Calculated properties

At the MACE-MPA-0+D3(BJ) (machine-learned potential) level, gray selenium (Se) (ε_[0001] = +2%, uniaxial) (remark: doubtful: it relaxed to a cell whose proportions differ from the given one's by over 8%) shows a V/N of 29 Å3/atom. Measurements on unstrained Se (P3121) find a volume of 27.26 Å³/atom (diffraction).